Calculated properties

According to DFT (r2SCAN), orthorhombic YGa₃O₆ [Pna2₁, no. 33] has a mean atomic volume of 12 Å³ per atom.

According to r2SCAN+rVV10, orthorhombic In₂BiSb [Cmmm, no. 65] has a mean atomic volume of 38 Å³ per atom.

According to DFT (r2SCAN), orthorhombic Mg₂AlBO₄F₂ [Pnma, no. 62] has a mean atomic volume of 9 Å³ per atom.

At the DFT (r2SCAN) level, ThFe2GeC [P4mm] shows a mean atomic volume of 17 Å³ per atom.

According to DFT (r2SCAN), monoclinic In₂AlO₄ [P2₁/m, no. 11] has a mean atomic volume of 13 Å³ per atom.

At the DFT (r2SCAN) level, orthorhombic Sc₂Ir₅AlB₂ [Cmmm, no. 65] shows a mean atomic volume of 14 Å³ per atom.

According to DFT (r2SCAN), tetragonal MnZn₂ [I4/mmm, no. 139] has a mean atomic volume of 14 Å³ per atom.

At the DFT (r2SCAN) level, GaHf2O4 [P1] shows a mean atomic volume of 13 Å³ per atom.

According to DFT (r2SCAN), trigonal MgSi₅ [P31m, no. 157] has a mean atomic volume of 20 Å³ per atom.

At the r2SCAN+rVV10 level, tetragonal RbLi₅Ca₃B₂₁F₆ [P4/mmm, no. 123] shows a mean atomic volume of 10 Å³ per atom.

At the r2SCAN+rVV10 level, monoclinic ZrIrS₄ [P2/m, no. 10] shows a mean atomic volume of 20 Å³ per atom.

At the r2SCAN+rVV10 level, rhombohedral AcAgS₂ [R3̄m, no. 166] shows a mean atomic volume of 34 Å³ per atom.

At the r2SCAN+rVV10 level, monoclinic SrCu₂F₆ [P2₁/c, no. 14] shows a mean atomic volume of 12 Å³ per atom.

In experiments on FeO (R-3m), the volume is 10.04 Å³/atom (12 K, diffraction). At the r2SCAN+U level, FeO [C2/c] shows a mean atomic volume of 10 Å³ per atom.

At the DFT (r2SCAN) level, orthorhombic Sr₂YAlO₅ [Fmmm, no. 69] shows a mean atomic volume of 13 Å³ per atom.

According to r2SCAN+rVV10, Cu5InSe4 [P1] has a mean atomic volume of 20 Å³ per atom.

According to r2SCAN+rVV10, SnSbTe [P-3m1] has a mean atomic volume of 31 Å³ per atom.

At the r2SCAN+rVV10 level, triclinic YReNSeF₂ [P1̄, no. 2] shows a mean atomic volume of 17 Å³ per atom.

At the r2SCAN+rVV10 level, ScSiBi4 [C2/m] shows a mean atomic volume of 30 Å³ per atom.

At the r2SCAN+rVV10 level, tetragonal Ni₂Ir₂S₅ [I4̄, no. 82] shows a mean atomic volume of 16 Å³ per atom.

According to DFT (r2SCAN), orthorhombic LiAgVO₄ [Imma, no. 74] has a mean atomic volume of 12 Å³ per atom.

According to DFT (r2SCAN), rhombohedral LaRhB [R3m, no. 160] has a mean atomic volume of 18 Å³ per atom.

As measured, In2S3 (I41/amd) has a volume of 23.49 Å³/atom (293 K, diffraction). At the r2SCAN+rVV10 level, β-diindium trisulfide (treated as non-magnetic) shows a mean atomic volume of 24 Å³ per atom.

At the DFT (r2SCAN) level, tetragonal Sr₃HfO₅ [P4/mmm, no. 123] shows a mean atomic volume of 16 Å³ per atom.

At the DFT (r2SCAN) level, orthorhombic Ta₄Si [Fmmm, no. 69] shows a mean atomic volume of 17 Å³ per atom.

At the DFT (r2SCAN) level, In6B [P63/mmc] shows a mean atomic volume of 24 Å³ per atom.

According to DFT (r2SCAN), tetragonal Ni₂Pd₃ [P4/nmm, no. 129] has a mean atomic volume of 13 Å³ per atom.

According to r2SCAN+rVV10, triclinic WSe₅ [P1, no. 1] has a mean atomic volume of 24 Å³ per atom.

At the r2SCAN+U level, monoclinic SrLaFeWO₆ [P2₁/m, no. 11] shows a mean atomic volume of 13 Å³ per atom.

At the r2SCAN+rVV10 level, monoclinic Mo₂Se₅ [C2/m, no. 12] shows a mean atomic volume of 22 Å³ per atom.

At the DFT (r2SCAN) level, Sr3TaO5 [Immm] shows a mean atomic volume of 16 Å³ per atom.

According to DFT (r2SCAN), monoclinic TcNiSi₂ [P2₁/m, no. 11] has a mean atomic volume of 13 Å³ per atom.